Calculated properties

HgMgF4 (Cmmm), +1.6% biaxial strain in the (100) plane by GGA-PBE → ⟨ε∞⟩ 2.657
MAX-phase GaMo2C, -0.75% biaxial strain in the (0001) plane by PET-OMat-S (machine-learned potential) → strain energy 1.099 meV per atom, average in-plane stress (tensile positive) -1.752 GPa
1T-platinum(IV) sulfide by r2SCAN+rVV10 → polycrystalline shear modulus in the Voigt-Reuss-Hill approximation 35.15 GPa, aggregate Young's modulus Y (VRH) 85.45 GPa, elastic modulus C11 211.7 GPa, elastic modulus C12 64.28 GPa, elastic modulus C13 27.24 GPa
tetragonal perovskite TaSrNO2, +4.5% biaxial strain in the (100) plane, other dimensions held by PBE+SOC → calculated band gap 0.82 eV; vs observed: unstrained TaSrNO2 (I4/mcm): optical gap = 2.1 eV (powder, diffuse reflectance onset)
CdHgSSe (R3m) by revPBE (remark: doubtful: the gap is so narrow that the bands may be crossed or inverted) → calculated band gap 0.11 eV
Al3Ga2In3N8 (Pm) by LDA (remark: doubtful: it includes the strain energy of another functional's geometry) → ΔHf -0.87 eV atom⁻¹
InBNP (R3m) by PBE+D3(BJ) → density 5.135 g cm⁻³, ⟨dNN⟩ 1.812 angstrom, unit cell dimension a 3.362 angstrom, lattice parameter c 16.91 angstrom, average nearest-neighbor distance at the 3-coordinate In site 2.145 angstrom
AlBiO3 (R3m) by HSE → calculated smallest direct gap 4.013 eV
TaZrSiGe (Pmmm), at 8 GPa by GGA-PBE → unit cell dimension a 3.737 angstrom, b lattice parameter 4.743 angstrom, lattice parameter c 7.516 angstrom, density 9.296 g cm⁻³, ⟨dNN⟩ 2.642 angstrom, minimum distance from Si to its nearest neighbors 2.630 angstrom
InLaSb (I4_1md) by GGA-PBE → density 6.574 g cm⁻³, ⟨dNN⟩ 3.065 angstrom, unit cell dimension a 4.349 angstrom, lattice parameter c 20.06 angstrom, average nearest-neighbor distance at the 7-coordinate Sb site 3.175 angstrom
NbTa3ZrHfC6 (Cm), +0.75% uniaxial strain along [001] by SevenNet-0 (machine-learned potential) → volume 11.8 Å³ per atom
RbO (P-62m) by r²SCAN → volume 21.0 Å³ per atom
WCoGe (P-62m), on the lattice of WPdGe by LDA → net magnetization 0.32 μ_B/atom
boron nitride (P6_3/mmc) by vdW-DF-cx → wavenumber of the lowest-lying optical phonon at the Brillouin zone centre (negative if imaginary) 40.11 cm-1
AlInCu2O4 (P-3m1) by r²SCAN → volume 11.8 Å³ per atom
PbTi2SnO6 (P4mm) by WC (remark: doubtful) → effective mass of electrons 0.92 m0
Ti2HfSr3O9 (P4/mmm) by GGA-PBE → effective mass of electrons 0.65 m0
Ga4O4TeSe (Cmmm) by GGA-PBE (remark: doubtful: it includes the strain energy of another functional's geometry) → ΔHf -0.82 eV atom⁻¹
GaNi4CuSe8 (F-43m), +0.75% biaxial strain in the (110) plane by GGA-PBEsol → density 6.429 g cm⁻³, ⟨dNN⟩ 2.398 angstrom, minimum distance from Cu to its nearest neighbors 2.392 angstrom, largest Cu–ligand distance in the first coordination shell 2.397 angstrom
cuprous aluminum chloride (P2/m), -2.4% uniaxial strain along [100] by PBE+D3(BJ) (remark: doubtful) → harmonic average of the effective mass of holes over crystal directions 4.445 m0
CdAuPdPt (P2/m) by PET-OMat-S (machine-learned potential) → wavenumber of the lowest-lying optical phonon at the Brillouin zone centre (negative if imaginary) 65.09 cm-1
Cu3HgC (Pm-3m) by GGA-PBE → DOS within ~0.2 eV of EF 0.310 states/eV per atom
Pd2PbO3 (Cmmm), at 4 GPa by r²SCAN → volume 14.1 Å³ per atom
Sn2Cd2S3Se (Cm) by GGA-PBEsol → average nearest-neighbor distance at the 6-coordinate Cd site 2.759 angstrom
KSbSe2 (P2/c), -3% biaxial strain in the (100) plane by GGA-PBE → largest Sb–ligand distance in the first coordination shell 2.920 angstrom, lattice strain Δd/d0 of the (100) planes 2.304 %
anatase titania (I4_1/amd), +1.2% biaxial strain in the (001) plane by GGA-PBE → unit cell dimension a 3.848 angstrom, lattice parameter c 9.549 angstrom, density 3.751 g cm⁻³, ⟨dNN⟩ 1.965 angstrom, minimum distance from Ti to its nearest neighbors 1.965 angstrom, largest Ti–ligand distance in the first coordination shell 1.991 angstrom; vs observed: unstrained TiO2 (anatase, I41/amd): a = 3.78, c = 9.51 Å (300 K), density = 3830 kg/m³, or 3.83 g/cm³
CePbCuO4 (I4mm) by r²SCAN → volume 14.5 Å³ per atom
ReSc2O5 (P4/n) by r2SCAN+D3(BJ) → calculated band gap 0.99 eV
Al6P5As (Cm) by GFN1-xTB (tight binding) → bulk modulus B 69 GPa
Sn2Ag3Ni3 (Pm), -1.6% uniaxial strain along [100] by GGA-PBEsol → unit cell dimension a 5.140 angstrom, b lattice parameter 4.356 angstrom, lattice parameter c 5.479 angstrom, density 9.990 g cm⁻³, ⟨dNN⟩ 2.596 angstrom, minimum distance from Ni to its nearest neighbors 2.520 angstrom
Ag5InBiO6 (P312) by MACE-MPA-0 (machine-learned potential) → wavenumber of the lowest-lying optical phonon at the Brillouin zone centre (negative if imaginary) 29.48 cm-1
MoW5N6 (Imm2), +1.5% biaxial strain in the (001) plane by r²SCAN → volume 10.6 Å³ per atom